- GaSn (I-4m2): GGA-PBE density of states within about 0.2 eV of the Fermi level 0.534 states/eV per atom, mean Fermi velocity 10.93 10⁵ m/s
- D022 VPd3, under biaxial strain of -1.2% in the (001) plane: GGA-PBE density of states within about 0.2 eV of the Fermi level 0.814 states/eV per atom, mean Fermi velocity 3.072 10⁵ m/s, spin polarisation near the Fermi level 24.55 %, largest spin moment on one atom 0.430 μB
- gamma′-AlNi3: DFT-LDA density of states within about 0.2 eV of the Fermi level 1.145 states/eV per atom, largest spin moment on one atom 0.000 μB [measured: ordered moment = 0.075 μB (cubic Cu3Au type (L1_2), for Ni, magnetisation)]
- hexagonal Be (P6_3/mmc, #194), under biaxial strain of +1.6% in the (0001) plane: optB86b-vdW density of states within about 0.2 eV of the Fermi level 0.070 states/eV per atom, mean in-plane stress, positive in tension 4.880 GPa
- hexagonal La1 Zn5 (P6/mmm, #191), lattice fixed to that of ErZn5: GGA-PBE (remark: doubtful) density of states within about 0.2 eV of the Fermi level 0.394 states/eV per atom
- cubic Ga1 Ni2 Ru1 (Fm-3m, #225), at p = 8 GPa: GGA-PBEsol density of states within about 0.2 eV of the Fermi level 1.420 states/eV per atom, mean Fermi velocity 1.525 10⁵ m/s, spin polarisation near the Fermi level -43.33 %, largest spin moment on one atom 0.613 μB
- rhombohedral Mg4 Pb1 Si1 (R3m, #160): GGA-PBEsol density of states within about 0.2 eV of the Fermi level 0.344 states/eV per atom
- In2 Te3, freestanding sheet, -1% in-plane biaxial strain: GGA-PBE density of states within about 0.2 eV of the Fermi level 0.381 states/eV per atom
- bcc In: PW91 density of states within about 0.2 eV of the Fermi level 0.500 states/eV per atom, mean Fermi velocity 13.82 10⁵ m/s, shear modulus (Hill average) 2.47 GPa, Young's modulus (Hill average) 7.23 GPa, elastic constant C11 32.84 GPa, elastic constant C12 31.91 GPa [measured: In (face-centred tetragonal, I4/mmm): shear modulus = 3.73 GPa; In (tetragonal, I4/mmm): Young's modulus = 10.7 GPa]
- Hf1 Se3 Te1 Zr1, freestanding sheet, +1% in-plane biaxial strain: RPBE (remark: doubtful) density of states within about 0.2 eV of the Fermi level 0.099 states/eV per atom
- hexagonal As1 P1 Ta2 (P-6m2, #187), [11-20] axis strained uniaxially by +2%: LDA (VWN) density of states within about 0.2 eV of the Fermi level 0.165 states/eV per atom
- simple cubic Bi (Pm-3m, #221), at p = 3 GPa: LDA+SOC density of states within about 0.2 eV of the Fermi level 0.567 states/eV per atom, mean Fermi velocity 12.85 10⁵ m/s
- Mo6RuNi (Pm-3), -1.5% uniaxial strain along [001]: DFT-LDA density of states within about 0.2 eV of the Fermi level 1.277 states/eV per atom
- hexagonal Bi1 Cr2 P1 (P-6m2, #187): revPBE density of states within about 0.2 eV of the Fermi level 0.509 states/eV per atom, mean Fermi velocity 3.760 10⁵ m/s, spin polarisation near the Fermi level 1.10 %, largest spin moment on one atom 2.731 μB
- InGa3Te4 (P3m1): DFT-LDA density of states within about 0.2 eV of the Fermi level 0.020 states/eV per atom, shear modulus (Hill average) 16.10 GPa, Young's modulus (Hill average) 40.27 GPa, elastic constant C11 73.15 GPa, elastic constant C12 20.77 GPa, elastic constant C13 10.72 GPa
- AlB3N2P2 (P3m1), at 0.5 GPa: r2SCAN+rVV10 density of states within about 0.2 eV of the Fermi level 0.153 states/eV per atom
- orthorhombic C1 N1 Nb1 W1 (Pmma, #51), under biaxial strain of -3% in the (001) plane: r2SCAN meta-GGA density of states within about 0.2 eV of the Fermi level 0.192 states/eV per atom, mean in-plane stress, positive in tension -24.36 GPa
- tetragonal B1 C1 Nd1 (I4mm, #107), lattice fixed to that of LaBC: GGA-PBEsol density of states within about 0.2 eV of the Fermi level 1.605 states/eV per atom, mean Fermi velocity 0.622 10⁵ m/s, spin polarisation near the Fermi level 79.98 %, largest spin moment on one atom 2.896 μB
- tetragonal Co1 Ge2 Pd1 Pt2 Si2 (I4mm, #107), under biaxial strain of +1% in the (001) plane: PW91 density of states within about 0.2 eV of the Fermi level 0.216 states/eV per atom
- monoclinic N1 Nb1 Ta1 (Cm, #8): r2SCAN meta-GGA density of states within about 0.2 eV of the Fermi level 0.345 states/eV per atom
- Hf2ZrTiSi4 (Pm), +0.8% biaxial strain in the (010) plane: r2SCAN meta-GGA density of states within about 0.2 eV of the Fermi level 0.245 states/eV per atom, energy relative to the unstrained cell 1.956 meV/atom, mean in-plane stress, positive in tension 2.292 GPa
- cubic Laves phase HfZn2: WC density of states within about 0.2 eV of the Fermi level 1.162 states/eV per atom
- γ-TiCu, at p = 5 GPa: GGA-PBEsol density of states within about 0.2 eV of the Fermi level 0.579 states/eV per atom, mean Fermi velocity 3.952 10⁵ m/s, melting point 1282 K [measured: TiCu (B11, P4/nmm) at ambient pressure: melting point = 985 °C, or 1258 K (congruent)]
- monoclinic Cr1 Mo1 Se6 (Pm, #6): vdW-DF (remark: doubtful) density of states within about 0.2 eV of the Fermi level 0.276 states/eV per atom
- monoclinic B4 Co2 Fe1 Ni1 (Pm, #6), at p = 16 GPa: r2SCAN meta-GGA (remark: doubtful) density of states within about 0.2 eV of the Fermi level 0.255 states/eV per atom, spin polarisation near the Fermi level -11.98 %
- MoAg (Cmmm): DFT-LDA density of states within about 0.2 eV of the Fermi level 0.693 states/eV per atom, mean Fermi velocity 5.646 10⁵ m/s
- hexagonal As2 Cd3 In1 P1 (P-6m2, #187): GGA-PBE density of states within about 0.2 eV of the Fermi level 0.565 states/eV per atom
- orthorhombic Cu1 Ga1 O2 (Cmc2_1, #36), at p = 2.5 GPa: GGA-PBEsol (remark: doubtful) density of states within about 0.2 eV of the Fermi level 0.094 states/eV per atom
- rhombohedral Bi1 Cd1 Sb1 Sn1 (R3m, #160), under biaxial strain of +1.5% in the (0001) plane, other dimensions fixed: PBE+SOC density of states within about 0.2 eV of the Fermi level 0.154 states/eV per atom
- NiIrGe (P4/nmm), on the lattice of RuIrGe: GGA-PBE density of states within about 0.2 eV of the Fermi level 0.968 states/eV per atom
- rock-salt SiC (Fm-3m, #225): PBEsol+D3(BJ) density of states within about 0.2 eV of the Fermi level 0.127 states/eV per atom, energy relative to the zinc blende structure 594.3 meV/atom
- rock-salt CdTe: r2SCAN meta-GGA density of states within about 0.2 eV of the Fermi level 0.334 states/eV per atom, mean Fermi velocity 5.200 10⁵ m/s